Calculations on trigonal Al2In4N5Sb [P3m1] with rev-vdW-DF2 yield a computed band gap of 0.00 eV.
With HISS, we obtain for ScCuSe2 [R-3m] a computed band gap of 2.44 eV.
Calculations on cubic GaGd3C [Pm-3m] with DFT-HSE06 yield a computed band gap of 0.00 eV.
Calculations on RbLiTeBr6 [P312] with PBEsol+D3 (remark: doubtful: it relaxed to a cell whose proportions differ from the given one's by over 8%) yield a computed band gap of 2.05 eV.
Calculations on HfPb2GeO8 [Cmm2] (on the lattice of HfSn2GeO8) with LMBJ yield a computed band gap of 2.60 eV.
Calculations on tetragonal ordered Mg0.25Hg0.75Te [P-4m2] with DFT-HSE06 yield a computed band gap of 0.60 eV.
With GW (G0W0 from HSE06), we obtain for CuAu-ordered Al0.5Ga0.5N (SL with (m, n) = (1, 1)) a computed band gap of 4.90 eV.
Calculations on orthorhombic InBNAs [Amm2] with AK13 yield a computed band gap of 1.83 eV.
Calculations on ScIn3AlN5 [R3m] (+3% uniaxial strain along [1-100]) with DFT-HSE06 yield a computed band gap of 1.37 eV.
With DFT-PBEsol, we obtain for tetragonal TlAgTe [P4/nmm] a computed band gap of 0.31 eV.
Calculations on TeO3 [R-3c] (at 4 GPa) with sX-LDA yield a computed band gap of 2.98 eV. Experiment gives TeO3 (R-3c) at ambient pressure an optical gap of 3.1 eV (at an unstated temperature, by diffuse reflectance).
With r2SCAN+SOC, we obtain for monoclinic V2NbN [C2/m] a computed band gap of 0.00 eV.
Calculations on orthorhombic HfSiGe2O8 [Cmm2] with DFT-HSE06 yield a computed band gap of 4.30 eV.
Calculations on orthorhombic In4SiGeS2Te4 [Amm2] (P = 1.5 GPa) with DFT-HSE06 yield a computed band gap of 0.00 eV.
Calculations on cubic CoBe5 [F-43m] with DFT-PBEsol yield a computed band gap of 0.00 eV.
With DFT-HSE06, we obtain for tetragonal ZrSc4Mg [P4/mmm] a computed band gap of 0.00 eV.
Calculations on RbYRuH6 [F-43m] (on the lattice of KYRuH6) with DFT-PBEsol yield a computed band gap of 2.03 eV.
Calculations on enargite-type copper thiophosphate (ε_biax = -0.5% in the (010) plane) with AM05 yield a computed band gap of 1.20 eV.
Calculations on monoclinic Sn2Zn2Cu4SeS7 [Pm] with r2SCAN0 yield a computed band gap of 2.22 eV.
Calculations on tetragonal ordered In0.2Ga0.8Bi [I-4m2] (with the lattice vectors of InGa4Sb5) with r2SCAN+SOC yield a computed band gap of 0.00 eV.
With DFT-HSE06, we obtain for triclinic Sn2CdMgP2As2 [P1] (-1.5% strain applied along the [100] axis) a computed band gap of 1.25 eV.
With DFT-HSE06, we obtain for SrPb4Se4S [Immm] a computed band gap of 1.39 eV.
Calculations on tetragonal HfAg2LiNaS4 [P-42m] with evGW0@r2SCAN yield a computed band gap of 3.19 eV.
With DFT (LDA), we obtain for Ca3MgPAsI2 [Pm] a computed band gap of 1.34 eV.